{"compound": "TlSeCN", "space_group": "Pbcm", "method": "r2SCAN+rVV10", "average volume per atom [Å³/atom]": 22.3}
{"compound": "Sr3SnS4", "space_group": "Pm-3m", "method": "r2SCAN+rVV10", "average volume per atom [Å³/atom]": 26.5}
{"compound": "Ta2Nb", "space_group": "Cmme", "method": "r2SCAN meta-GGA", "formation enthalpy [eV/atom]": 0.00}
{"compound": "K3NaAu2As2", "space_group": "C2/m", "method": "r2SCAN+rVV10", "remark": "without LO-TO splitting", "maximum zone-center phonon frequency (no LO-TO splitting) [cm⁻¹]": 273}
{"compound": "mercury tin fluoride (Hg₂SnF₃)", "space_group": "R3̄m", "method": "r2SCAN+rVV10", "formation enthalpy [eV/atom]": -1.56}
{"compound": "sodium manganese phosphide (NaMnP)", "space_group": "P4/nmm", "method": "r2SCAN meta-GGA", "average volume per atom [Å³/atom]": 18.7}
{"compound": "ordered Hf₀.₅Ti₀.₅Ir₃", "space_group": "P4/mmm", "method": "phonons alone in PBEsol, at 300 K", "electron MFP at 300 K [nm]": 8.3}
{"compound": "palladium gallium oxide (PdGaO₂)", "space_group": "R3̄m", "method": "r2SCAN meta-GGA", "average volume per atom [Å³/atom]": 11.3}
{"compound": "K₃Na(SO₄)₂", "space_group": "P3̄m1", "experimental value": "density 2.7 g/cm³ (glaserite (aphthitalite))", "method": "r2SCAN+rVV10", "mass per unit volume [g cm⁻³]": 2.68, "energy relative to the most stable decomposition products [meV per atom]": 73, "cohesive energy [eV/atom]": 4.35}
{"compound": "tantalum silicide (TaSi₂)", "space_group": "I4/mmm", "method": "r2SCAN+rVV10, for the best-conducting or the mean polarisation", "remark": "above a zero of ε1 at 1.41 eV that is too damped to count", "E_pl of the lowest plasmon mode (best-conducting or average polarization) [eV]": 20.90}
{"compound": "potassium magnesium antimonide (KMgSb)", "space_group": "P4/nmm", "method": "DD-r2SCANH with spin-orbit coupling", "difference between the lowest direct and fundamental band gaps (E_dir − E_g) in DD-r2SCANH [eV]": 0.00}
{"compound": "MgRh₄Al₃ intermetallic", "space_group": "Im3̄m", "method": "r2SCAN meta-GGA", "net magnetic moment μ [Bohr magnetons per atom]": 0.00}
{"compound": "Ba₂HOI", "space_group": "Cmme", "method": "r2SCAN+rVV10", "max. Brillouin FOM (n⁷p²/ρv) [10⁻⁹ m² s/kg]": 434.9, "mean refractive index change per unit pressure [10⁻³ per GPa]": 29.39, "stress-optical constant C_max [per TPa]": 13.08, "maximum acousto-optical figure of merit n⁶p²/(ρv³) for longitudinal sound waves [10⁻¹⁵ s³/kg]": 34.9}
{"compound": "NaTiO(AsO₄)", "space_group": "Cc", "method": "r2SCAN meta-GGA", "remark": "without LO-TO splitting", "maximum zone-center phonon frequency (no LO-TO splitting) [cm⁻¹]": 949}
{"compound": "Rb₃ReNCl₅", "space_group": "P1", "method": "rev-vdW-DF2", "mass per unit volume [g cm⁻³]": 3.74, "energy relative to the most stable decomposition products [meV per atom]": 101}
{"compound": "barium magnesium telluride (BaMgTe₂)", "space_group": "R3̄m", "method": "HSE06 hybrid DFT", "computed min. direct gap [eV]": 2.57}
{"compound": "hafnium niobium tin boride (Hf₃Nb₃Sn₂B)", "space_group": "P6̄2m", "method": "r2SCAN meta-GGA", "average volume per atom [Å³/atom]": 18.9}
{"compound": "SrCaTl", "space_group": "Pnma", "system": "wavelength: 300, thickness: 10", "method": "PBEsol, from the optical spectrum", "ħω_p (Drude) [eV]": 1.83}
{"compound": "yttrium nickel germanide (YNiGe₂)", "space_group": "Cmcm", "method": "PET-OMAD", "MLIP-predicted thermal pressure coefficient αK_T at 300 K [MPa/K]": 3.93}
{"compound": "tin iodide (SnI₂)", "space_group": "Pmmn", "method": "r2SCAN, averaged at 300 K", "average hole effective mass [mₑ]": 0.45}
{"compound": "cerium phosphide (CeP₅)", "space_group": "P2₁/m", "method": "r2SCAN meta-GGA", "average volume per atom [Å³/atom]": 21.2}
{"compound": "TaSbO4", "space_group": "Cc", "experimental value": "TaSbO4 (Pna21): band gap 3.7 eV (powder, diffuse reflectance)", "method": "HSE06 hybrid DFT", "computed min. direct gap [eV]": 3.89}
{"compound": "Hf₂TcIr intermetallic", "space_group": "P4/mmm", "method": "r2SCAN meta-GGA", "formation enthalpy [eV/atom]": -0.90}
{"compound": "potassium calcium zinc selenide (K₄CaZnSe₄)", "space_group": "I222", "method": "r2SCAN meta-GGA", "average volume per atom [Å³/atom]": 32.2}
{"compound": "sodium tin oxide (Na₂Sn₂O₃)", "space_group": "I2₁3", "method": "r2SCAN meta-GGA", "net magnetic moment μ [Bohr magnetons per atom]": 0.00}
{"compound": "potassium sodium selenide (KNaSe)", "space_group": "Pnma", "method": "r2SCAN, of the electrons alone, at long wavelengths", "birefringence Δn": 0.012, "optical index n": 1.905}
{"compound": "scandium rhodium hydride (ScRhH₂)", "space_group": "P4/mmm", "method": "PBEsol with the coupling to phonons", "γ [mJ/(mol K²)]": 6.06}
{"compound": "BrCl", "space_group": "Cmcm", "method": "HSE06+D3", "average volume per atom [Å³/atom]": 29.1}
{"compound": "Au3TlSi", "space_group": "P4/nmm", "method": "HSE06, intrinsic part, bands filled at 300 K", "HSE06 SHC [ħ/e S/cm]": 14, "HSE06 spin Hall conductivity with spin polarization parallel to the spin current [ħ/e S/cm]": 156}
{"compound": "TlNbSBr₄", "space_group": "C2", "method": "r2SCAN meta-GGA", "formation enthalpy [eV/atom]": -1.02}
{"compound": "Sc3SnB", "space_group": "Pm-3m", "experimental value": "volume 19.10 Å³/atom (diffraction)", "method": "r2SCAN meta-GGA", "average volume per atom [Å³/atom]": 20.1}
{"compound": "Na₂LiAu intermetallic", "space_group": "Cmme", "method": "r2SCAN, for the best-conducting or the mean polarisation", "E_pl of the lowest plasmon mode (best-conducting or average polarization) [eV]": 7.26}